{"compound": "Rb2MoCl6", "space_group": "Fm-3m", "method": "GGA-PBEsol", "remark": "doubtful: it includes the strain energy of another functional's geometry", "formation energy per atom [eV per atom]": -1.48, "lab value": "formation enthalpy -1479 kJ/mol (single crystal, 298 K)"}
{"compound": "MnFePd2", "space_group": "I-4m2, #119", "method": "PET-OMat-S (machine-learned potential)", "volume per atom [Å^3/atom]": 14.4}
{"compound": "Hf2Ti2S4TeSe3", "system": "sheet, +0.75% uniaxial strain along a shortest lattice vector", "method": "r2SCAN meta-GGA", "in-plane strain perpendicular to the loading direction [%]": -0.167}
{"compound": "antifluorite lithium sulfide", "system": "+2% isotropic strain within the (001) plane", "method": "WC", "volume per atom [Å^3/atom]": 16.1, "lab value": "unstrained Li2S (Fm-3m): volume 15.62 Å³/atom (diffraction)"}
{"compound": "CePd2Ga2", "space_group": "P4/nmm, #129", "system": "+1.5% isotropic strain within the (110) plane", "method": "GGA-PBEsol", "volume per atom [Å^3/atom]": 18.5}
{"compound": "WNiAl10", "space_group": "P312, #149", "method": "PET-OMat-S (machine-learned potential)", "incompressibility [GPa]": 111}
{"compound": "silver sulfide iodide (Ag3SI)", "space_group": "R3, #146", "method": "vdW-DF2", "ΔE relative to R32 [meV atom⁻¹]": -12.58}
{"compound": "ScAg2Mg", "space_group": "Fm-3m, #225", "system": "(110) biaxial strain, ε_∥ = -3.6%, ε_⊥ = 0", "method": "WC", "calculated band gap E_g [eV]": 0.00}
{"compound": "YTaBr7Cl", "space_group": "P1", "system": "+1.2% biaxial strain in the (100) plane", "method": "PBE+D3(BJ)", "remark": "doubtful", "conduction-band effective mass [m_0]": 1.86}
{"compound": "VHfSSe3", "space_group": "P3m1", "system": "-1% uniaxial strain along [11-20]", "method": "PBE+D3(BJ)", "net spin moment [μB per atom]": 0.17}
{"compound": "Sr2HfFeO6", "space_group": "Fm-3m", "method": "GGA-PBEsol", "incompressibility [GPa]": 188}
{"compound": "MgMnZnN3", "space_group": "Cc", "system": "-1.2% biaxial strain in the (100) plane", "method": "GGA-PBE", "a-axis lattice constant [Å]": 9.806, "cell length b [Å]": 5.553, "lattice constant c [Å]": 5.118, "ρ [g/cm³]": 4.448, "average nearest-neighbor distance [Å]": 1.861, "smallest first-neighbour distance of magnesium [Å]": 2.078}
{"compound": "ε-Au3In", "method": "GGA-PBE", "formation energy per atom [eV per atom]": -0.13}
{"compound": "Cd2ZnSeTe2", "space_group": "Imm2, #44", "system": "applied [010]–[001] shear of +4.5%", "method": "DFT-LDA", "conduction-band effective mass [m_0]": 0.06}
{"compound": "Sr3SnI8", "space_group": "P3m1", "method": "MACE-MPA-0 (machine-learned potential)", "remark": "doubtful: it includes the strain energy of another functional's geometry", "formation energy per atom [eV per atom]": -1.57}
{"compound": "GaAl2PAs2", "space_group": "Cm", "method": "GGA-PBEsol", "incompressibility [GPa]": 76}